Simulation summary

Zn2B3O6 [I-43m], ion: Cu, by: interstitial, directions: 1 | r2SCAN (on a learned potential's structures, which DFT didn't relax again where its forces were small, with any size correction from that potential's own relaxations) | activation energy for interstitial copper hopping 2.30 eV
Ca2La2SnO7 [P21, No. 4] | r2SCAN | net magnetization 0.00 μB/atom
Nb2O4BrCl [Pmn21, No. 31] | r2SCAN+rVV10 | ΔEf -2.45 eV atom⁻¹
barium disilicide [Cmmm, No. 65] | PBE | volume 25.4 Å^3/atom [experiment: BaSi2 (P-3m1): volume = 25.20 Å³/atom (diffraction)]
lithium zinc vanadate [Pna21, No. 33] | r2SCAN | ΔEf -2.30 eV atom⁻¹
AlIn3Sb4 at −1.3% strain | HSE with spin-orbit coupling, exact exchange interpolated by composition | intervalley separation from Γ to the lowest X or L valley 0.295 eV
Si: the Si(001) surface with 3 Ge and 1 Si added, structure 354cc2 | PBEsol | E − E_start 0.49 eV
MgTeO4 [P2/c] | HSE06 | calculated band gap 3.65 eV
cesium calcium phosphate [P63, No. 173] | r2SCAN+U, scaled to measurement | r²SCAN+U emission energy Eem of Mn²⁺ 2.53 eV
GdBrCl2 [Cmcm] | r2SCAN+rVV10 | volume 25.4 Å^3/atom
Li2PtGa [F-43m, No. 216] | PBE | ΔEf -0.66 eV atom⁻¹
Zr12P13Se11 [Pmm2] | r2SCAN+rVV10 | ΔEf -1.27 eV atom⁻¹
PdInSn [F-43m, No. 216] | r2SCAN | volume 22.1 Å^3/atom
FeWN2 [P63/mmc] | r2SCAN | net magnetization 1.00 μB/atom
NaLi2BiCl6 [R-3, No. 148] | r2SCAN+rVV10 | conduction-band effective mass 3.00 m_0
LaThIr2 [Pmmn, No. 59] | PBE | ΔEf -0.85 eV atom⁻¹
Nb2TcRhAs2 [P21/m, No. 11], (210) surface | PET-MAD | N2 dissociation TS energy from a machine-learning potential on structures it optimized -0.40 eV | non-dissociative N2 adsorption energy for structures optimised and evaluated with a machine-learning interatomic potential -1.25 eV | N2 dissociation final-state energy EFS (adjacent fragments, ML potential energies and geometries) -1.70 eV
pyrazine-bridged coordination polymer [Ni(NbOF5)(C4H4N2)2] strained by +0.5% | r2SCAN-D4 | CO2 binding energy 59.4 kJ mol⁻¹ | C2H2 binding energy 55.4 kJ mol⁻¹ | binding energy of xenon 28.4 kJ mol⁻¹
LiLa2Rh3 [R-3m] | r2SCAN | net magnetization 0.00 μB/atom
PtSbP [Pbca, No. 61] | HSE06+D3 | ΔEf -0.67 eV atom⁻¹
Na2MgPb [P63/mmc, No. 194] | r2SCAN | volume 28.4 Å^3/atom [experiment: volume = 28.75 Å³/atom (293 K, diffraction)]
1T-silicon ditelluride [P-3m1, No. 164] | r2SCAN+D4 | calculated band gap 0.00 eV
La2Cu2Pb [P4/mbm, No. 127] | r2SCAN | volume 24.7 Å^3/atom
tetragonal silicon disulfide | r2SCAN | calculated density 2.28 g/cm³ | energy above the convex hull of competing phases 22 meV atom⁻¹ | cohesive energy 4.26 eV atom⁻¹ [experiment: SiS2 (Ibam): cohesive energy = 4.21 eV per atom (heats of formation); SiS2 (orthorhombic, Ibam): density = 2.02 g/cm³]
Na3TaBr2F6 [P-3] | r2SCAN+rVV10 | volume 18.5 Å^3/atom
K3Pb2F11 [I4/m, No. 87] | r2SCAN | volume 18.5 Å^3/atom
SnO2 with a GeO2 content of 15% and nitrogen doping of 10^15.4 cm⁻³, for a growth temperature of 600 °C and an anion share of 1 | r2SCAN (remark: an upper limit) | log10 dopant solubility [cm^-3] 10.00
MgPtAu [Pnma, No. 62] | r2SCAN | calculated density 14.20 g/cm³ | energy above the convex hull of competing phases 64 meV atom⁻¹ | cohesive energy 4.19 eV atom⁻¹ | total density of states (TDOS) at EF 0.33 per eV per atom
Th2Rh2In [P4/mbm, No. 127], (201) surface | RPBE | RPBE energy barrier for dissociative chemisorption of N2(g) 0.73 eV | ETS for N2 dissociation in RPBE 0.73 eV | final-state energy EFS for N2 dissociation (adjacent fragments, RPBE) -0.17 eV
Σ3(111) GB in Fe with co-segregated C and W | PBE | E_seg -0.669 eV per solute | embrittling potency ΔE_emb -0.489 eV per solute | grain boundary expansion 0.858 Å
Be-doped GaP (10^19 cm⁻³) grown at 1000 °C with an anion share of 0.58 | r2SCAN | log10 of the free hole concentration p in cm⁻³ 19.00 | acceptor transition level relative to the VBM 0.0392 eV | supersaturation Δμ -0.585 eV
AlAs with a GaAs content of 45% and beryllium doping of 10^18.5 cm⁻³, for a growth temperature of 700 °C and an anion share of 0.5 | HSE (33% exact exchange) defect energies in mass action | log10 of the free hole concentration p in cm⁻³ 18.33 | supersaturation Δμ -0.165 eV